Computed values

optB88-vdW gives Ag$_{3}$In$_{5}$ (space group Pmmm, #47) a density of states within about 0.2 eV of the Fermi energy of 0.358 states/eV per atom.
DFT (PBEsol) predicts that La$_{2}$MoO$_{6}$ (space group I-42m, #121) (at 12 GPa) has an atomic volume of 15 Å^3/atom. Experimentally, La2MoO6 (I-42m) at ambient pressure has a volume of 14.85 Å³/atom (diffraction).